Computed values

Compound & Space group & System & Theory & Remark & Result & measured \\
\hline
ScLuGe$_{2}$O$_{7}$ & C2, #5 & - & revTPSS & - & electron effective mass m* 0.42 mₑ & - \\
AuHf$_{4}$GeC$_{2}$ & P$\bar{6}$m2, #187 & - & PET-OMat-S (machine-learned potential) & - & Hill-averaged shear modulus G$_{H}$ 77.54 GPa; VRH Young's modulus 198.6 GPa; C$_{11}$ 252.7 GPa; C$_{12}$ 93.10 GPa; C$_{13}$ 103.8 GPa; C$_{33}$ 251.6 GPa & - \\
HgMg$_{2}$SSe$_{2}$ & Cmc2$_{1}$, #36 & in the Cd$_{2}$HgSSe$_{2}$ lattice & SCAN0 & - & theoretical energy band gap 3.14 eV & - \\
SnCuHf & Pnma, #62 & - & rSCAN & - & electronic density of states near the Fermi level (within about 0.4 eV) 0.377 states/eV per atom & - \\
ZnRu$_{5}$Hf$_{4}$ & P4/mmm, #123 & - & DFT (PBEsol) & - & ΔH$_{f}$ -0.61 eV atom⁻¹ & - \\
Al8AsPS4 & Amm2 & - & MACE-MPA-0 (machine-learned potential) & - & ΔH$_{f}$ -0.38 eV atom⁻¹ & - \\
anti-ThCr2Si2-type BiGd$_{2}$O$_{2}$ & - & biaxially strained by +2% in the (001) plane & DFT (PBEsol) & - & ε$_{⊥}$ (normal to the (001) plane) -1.409 % & - \\
Ti2Pt3Rh3 & R-3m & - & PET-OMat-S (machine-learned potential) & - & ΔH$_{f}$ -0.79 eV atom⁻¹ & - \\
Sn$_{2}$GeTeSe$_{3}$ & P1, #1 & ordering with P1 symmetry, 46% of pairs unlike & DFT (LDA) & doubtful: it includes the strain energy of another functional's geometry & ΔH$_{f}$ -0.20 eV atom⁻¹ & - \\
ZnNa$_{2}$Br$_{4}$ & Cmmm, #65 & biaxially strained by +1% in the (001) plane & MGGAC & - & electron effective mass m* 0.49 mₑ & - \\
Cd$_{2}$SrAs$_{2}$ & P$\bar{3}$m1, #164 & uniaxial strain ε = -0.8% along [0001] & DFT (r2SCAN) & without LO-TO splitting & top zone-centre optical mode 166 cm^-1 & - \\
NbLi$_{3}$O$_{8}$ & I$\bar{4}$2m, #121 & - & MACE-MPA-0 (machine-learned potential) & - & incompressibility 58 GPa & - \\
PtV$_{3}$B$_{4}$ & Pmmm, #47 & - & optB86b-vdW & - & theoretical energy band gap 0.00 eV & - \\
V$_{2}$Ti$_{4}$W$_{2}$Ta & C2/m, #12 & - & hybrid DFT (HSE06) & - & theoretical energy band gap 0.00 eV & - \\
InAuNi$_{2}$ & P4/mmm, #123 & - & RPA@r2SCAN & - & ΔH$_{f}$ -0.13 eV atom⁻¹ & - \\
CuCo$_{3}$W$_{2}$ & R$\bar{3}$m, #166 & - & DFT (r2SCAN) & - & isotropic aggregate V$_{S}$ 2.779 km/s; elastic-constant Debye temperature T$_{D}$ 400.0 K & - \\
PtZn3 & I4/mmm & - & HSE12 & - & theoretical energy band gap 0.00 eV & - \\
Pb$_{2}$GeS$_{4}$ & P2$_{1}$/m, #11 & - & DFT (PBEsol) & - & volume per atom 24.0 A^3/atom & Pb2GeS4 (P21/c): volume = 25.22 Å³/atom (diffraction) \\
ZnAg$_{2}$IrSc$_{4}$ & R$\bar{3}$m, #166 & at 4 GPa & DFT (r2SCAN) & - & volumetric change -3.543 % & - \\
Ni$_{2}$Fe$_{5}$ & C2/m, #12 & - & MACE-MPA-0 (machine-learned potential) & - & ΔH$_{f}$ 0.03 eV atom⁻¹ & - \\
AlCo$_{2}$Mo & Fm$\bar{3}$m, #225 & moments aligned in the same direction & WC & - & electronic density of states near the Fermi level (within about 0.4 eV) 1.077 states/eV per atom; spin polarization near the Fermi level -5.97 %; maximum local spin moment 1.088 μB & - \\
ZrRuSi & P-62m & +4.5% uniaxial strain along [11-20], other dimensions held & DFT (r2SCAN) & - & theoretical energy band gap 0.00 eV & unstrained ZrRuSi (Fe2P type, P-62m): band gap = 0 eV (a metal, no gap) \\
As$_{4}$Te$_{3}$ & R$\bar{3}$m, #166 & - & r2SCAN+D3(BJ) & - & ΔH$_{f}$ 0.04 eV atom⁻¹ & - \\
Ga$_{4}$CdS$_{7}$ & C2/c, #15 & - & MACE-MPA-0 (machine-learned potential) & - & incompressibility 45 GPa & - \\
corundum-type Ga$_{2}$O$_{3}$ & - & biaxially strained by -1.2% in the (10$\bar{1}$0) plane & GFN1-xTB (tight binding) & - & elastic strain energy 1.842 meV/atom; average in-plane stress (tensile positive) -2.454 GPa & - \\
Mn$_{2}$YbGe$_{2}$ & I4/mmm, #139 & biaxially strained by +1.6% in the (001) plane & PET-OMat-S (machine-learned potential) & not the ground state & volume per atom 16.7 A^3/atom & unstrained Mn2YbGe2 (I4/mmm): volume = 17.89 Å³/atom (diffraction) \\
Bi$_{2}$CdS$_{4}$ & R$\bar{3}$m, #166 & - & r2SCAN+D3(BJ) & - & volume per atom 24.3 A^3/atom & - \\
AlZn$_{3}$La & I4mm, #107 & uniaxial strain ε = -0.8% along [110] & DFT (PBEsol) & - & volume per atom 19.1 A^3/atom & - \\
FeSmGe & P4/nmm, #129 & - & DFT (PBEsol) & - & volume per atom 18.7 A^3/atom & - \\
Al$_{3}$Co$_{2}$Ta & P4/mmm, #123 & - & SCAN & - & volume per atom 12.8 A^3/atom & - \\
Ca$_{3}$AsClBr$_{2}$ & P4/mmm, #123 & - & hybrid DFT (HSE06) & - & ΔH$_{f}$ -2.03 eV atom⁻¹ & - \\
Sr2SnO4 & P42/ncm & - & DFT (PBEsol) & - & median energy of optical excitations 8.412 eV & - \\